{"compound": "CdHg2S2Se", "space_group": "Cmc21", "method": "HSE", "computed bandgap energy [eV]": 0.85}
{"compound": "B2NP", "space_group": "P3m1", "method": "LC-ωPBE", "computed bandgap energy [eV]": 5.92}
{"compound": "rhombohedral germanium telluride", "method": "HSE", "computed bandgap energy [eV]": 0.77, "experiment": "optical gap = 0.8 eV (crystalline, approximate absorption edge, probably Burstein-shifted above the true gap)"}
{"compound": "YSO", "space_group": "Cmce", "method": "DFT-LDA", "computed bandgap energy [eV]": 1.10}
{"compound": "francium rubidium hydride Fr2RbH3", "space_group": "I4/mmm", "system": "-3% biaxial strain in (100), no Poisson relaxation", "method": "HSE", "computed bandgap energy [eV]": 2.99}
{"compound": "lithium gold bismuth chloride LiAu2BiCl6", "space_group": "R-3", "method": "HSE", "computed bandgap energy [eV]": 3.41}
{"compound": "magnesium zinc oxide MgZnO2", "space_group": "P4/mmm", "method": "SCAN+rVV10", "computed bandgap energy [eV]": 2.26, "experiment": "Mg0.5Zn0.5O (alloy): band gap = 4.5 eV (film)"}
{"compound": "LaAlGe (lanthanum aluminum germanide)", "space_group": "P6/mmm", "system": "at the lattice parameters of LaGaGe", "method": "vdW-DF-C09", "computed bandgap energy [eV]": 0.00, "experiment": "unstrained LaAlGe (I41md): band gap = 0 eV (a metal, no gap)"}
{"compound": "sodium iridium selenide NaIrSe2", "space_group": "R-3m", "method": "HISS+SOC", "computed bandgap energy [eV]": 2.31}
{"compound": "post-perovskite CaPtO3", "method": "TPSSh", "computed bandgap energy [eV]": 2.38}
{"compound": "magnesium cadmium zinc sulfide MgCdZnS3", "space_group": "R3m", "system": "[11-20] axis strained uniaxially by -1%", "method": "HSE12s", "computed bandgap energy [eV]": 2.95}
{"compound": "Mo4SiGe", "space_group": "I422", "method": "r2SCAN-L", "computed bandgap energy [eV]": 0.00}